PBE predicts that Cs2InYBrCl5 [I4mm, no. 107] (constrained to the Cs2InBiBrCl5 lattice) has an average nearest-neighbor distance of 2.931 Å and a mean distance between the yttrium site and the 6 closest atoms of 2.677 Å.

PBEsol predicts that B20 OsSi ((111) plane strained biaxially by -1%) (remark: without LO-TO splitting) has a highest Γ-point phonon frequency of 486 1/cm.

PBE gives SrAg2ZrS4 (strontium silver zirconium sulfide) [Cmm2, no. 35] a volume of 22.6 A^3/atom.

As measured, Ga2AlN3 (alloy, P63mc) has a band gap of 4.09 eV (film, photoluminescence peak). WC gives Ga2AlN3 (gallium aluminum nitride) [Immm, no. 71] (uniaxial [100] strain of -2%) a computed electronic band gap of 1.18 eV.

When Ge (Fd-3m) is measured, the bulk modulus is 77.2 GPa (isothermal). LDA gives hexagonal-diamond Ge a B0 of 73 GPa.

r2SCAN+rVV10 gives ZrS2 (zirconium sulfide) [P-3m1, no. 164] a lowest optical phonon frequency at Γ (imaginary shown as negative) of 163.6 1/cm.

PBE+U predicts that NaCu4CrF12 (sodium copper chromium fluoride) [Cmmm, no. 65] has a lattice parameter a of 6.661 Å, a lattice parameter b of 7.115 Å and a lattice parameter c of 9.511 Å.

PBE predicts that the Fe-Ni compound Fe7Ni [Im-3m, no. 229] ((111) plane strained biaxially by -1.6%) has a volume of 11.4 A^3/atom.

LDA gives ordered Mo0.375W0.625N [P-3m1, no. 164] a computed electronic band gap of 0.00 eV.

r2SCAN gives ordered Ge0.25Si0.75O2 [C2, no. 5] ((001) plane strained biaxially by +2.4%) a distance from O to its farthest first-shell neighbor of 1.740 Å.

LDA predicts that a freestanding sheet of ScBCO (remark: without LO-TO splitting) has a highest Γ-point phonon frequency of 746 1/cm.

WC predicts that Rb3K3Ag2O2 [P4mm] (remark: doubtful: it includes the strain energy of another functional's geometry) has an energy difference ΔE with respect to the P-4m2 ordered configuration of -0.401 meV/atom.

HSE03 predicts that Ba2RuNbO6 (barium ruthenium niobium oxide) [P4/mmm, no. 123] (uniaxially strained by +3% along [110], zero transverse strain) has a computed electronic band gap of 0.00 eV.

As measured, unstrained Cr2O3 (corundum, R-3c) has an ordered moment of 2.76 μB (for Cr, extrapolated to 0 K). LDA gives eskolaite (Cr2O3) (under +2.4% shear between [11-20] and [1-100]) a maximum local spin moment of 2.184 Bohr magnetons, a ΔE vs. the undeformed cell of 0.971 meV/atom and a shear stress τ of 1.536 GPa.

r2SCAN gives ThPd2H2 (thorium palladium hydride) [P6/mmm, no. 191] (constrained to the ThNi2H2 lattice) an average nearest-neighbor distance of 1.898 Å and a mean distance between the palladium site and the 2 closest atoms of 1.749 Å.

LDA predicts that Hg6SSe5 [Cm, no. 8] has a ΔHf of -0.20 eV per atom.

vdW-DF-cx predicts that V2CSi [R-3m, no. 166] (remark: doubtful: it includes the strain energy of another functional's geometry) has a ΔHf of -0.52 eV per atom.

PBE+D3(BJ) predicts that HfTe2 (hafnium telluride) [P-3m1, no. 164] (at 8 GPa) has a volume of 24.4 A^3/atom.

LDA gives ordered Mg0.25Zn0.75O [P3m1, no. 156] (+2% biaxial strain in (0001), no Poisson relaxation) a CBM effective mass of 0.19 m_0.

PBEsol predicts that ZrNb4C2N3 [R3m] (+1.6% biaxial strain in the (0001) plane) has a lattice parameter a of 3.193 Å, a lattice parameter c of 37.97 Å, a density ρ of 7.858 g cm⁻³, an average nearest-neighbor distance of 2.215 Å, a shortest center-to-vertex distance in the Nb coordination polyhedron of 2.186 Å and a distance from Nb to its farthest first-shell neighbor of 2.270 Å.

r2SCAN predicts that BaSiSO6 [F-43m, no. 216] has a lowest optical phonon frequency at Γ (imaginary shown as negative) of -383.9 1/cm.

PBEsol predicts that Ga7PAs5Sb [R3m, no. 160] has a volume of 23.1 A^3/atom.

LDA gives SrCaPb2O6 (strontium calcium lead oxide) [Imm2, no. 44] a CBM effective mass of 0.39 m_0.

When InS (Pnnm) is measured, the volume is 23.29 Å³/atom (diffraction). PBEsol gives InS (indium sulfide) [P63mc, no. 186] a volume of 26.7 A^3/atom.

PBE predicts that InGa2Sb3 (indium gallium antimonide) [Imm2, no. 44] has a volume of 32.1 A^3/atom.

GW (G0W0 from PBE) predicts that Al3P2As [P3m1, no. 156] has a computed minimum direct band gap of 3.158 eV.

PBE predicts that Ga3AlAs2Bi2 [Pm, no. 6] (+2% biaxial strain in (001), no Poisson relaxation) has a density of states within about 0.2 eV of the Fermi energy of 0.093 states/eV per atom, a ΔE vs. the undeformed cell of 7.497 meV/atom and an average in-plane stress (tensile positive) of 2.076 GPa.

Measurements on unstrained Cu (Fm-3m) find a volume of 11.81 Å³/atom (diffraction). SevenNet-0 (machine-learned potential) predicts that hcp Cu [P63/mmc, no. 194] ((0001) plane strained biaxially by -0.8%) has a volume of 11.7 A^3/atom.

PBE+D3(BJ) predicts that Sn3Se4Te2 [P-3m1] (-2% biaxial strain in the (0001) plane) has a volume of 26.4 A^3/atom.

r2SCAN+rVV10 gives Pb3SnO4 (lead tin oxide) [Pm, no. 6] ((001) plane strained biaxially by +1%) a computed minimum direct band gap of 1.919 eV.

PBE predicts that a freestanding sheet of SnSe2 (tin selenide) has an E_vac − E_CBM of 5.27 eV.

PET-OMAD-S (machine-learned potential) gives CdHg2S3 (cadmium mercury sulfide) [Cm, no. 8] an isotropic shear modulus μ (Hill approximation) of 14.97 GPa and a VRH Young's modulus of 41.42 GPa.